{"formula": "Tl2SnS3", "sg": "C2/m, No. 12", "xc": "PBEsol", "lattice constant a [Å]": 22.855, "lattice constant b [Å]": 3.834, "lattice constant c [Å]": 7.307, "cell angle β [degrees]": 90.34}
{"formula": "MoOCl2", "sg": "C2/m, No. 12", "xc": "RPBE", "remark": "it relaxed far from the starting structure", "spin moment of Mo [μB]": 0.00}
{"formula": "stibnite Sb2S3", "sg": "Pnma, No. 62", "xc": "PBE", "highest phonon at Γ with LO-TO splitting [cm⁻¹]": 331}
{"formula": "PbF2", "sg": "Fm-3m, No. 225", "lab value": "C44 = 24.54 GPa (fluorite, single crystal)", "xc": "BLYP", "elastic constant C33 [GPa]": 98.4, "elastic constant C44 [GPa]": 19.4, "elastic constant C66 [GPa]": 19.4}
{"formula": "Ni2SiO4 spinel", "lab value": "Ni2SiO4 (Pnma): ordered moment = 2.08 μB (for Ni, 2 K, neutron powder diffraction)", "xc": "vdW-DF2", "spin moment of Ni [μB]": 1.57}
{"formula": "Cs3Bi2I6Cl3", "sg": "P-3m1, No. 164", "case": "geometry from r2SCAN plus rVV10 nonlocal correlation", "lab value": "band gap = 2.07 eV", "xc": "G0W0 from r2SCAN", "computed least direct gap [eV]": 3.52}
{"formula": "KSb5S8", "sg": "Pc, No. 7", "lab value": "optical gap = 1.82 eV (crystalline)", "xc": "LDA", "computed least direct gap [eV]": 1.28}
{"formula": "alpha-Li2IrO3", "sg": "C2/m, No. 12", "lab value": "band gap = 0.34 eV (optical conductivity onset)", "xc": "r2SCANh", "computed least direct gap [eV]": 1.37}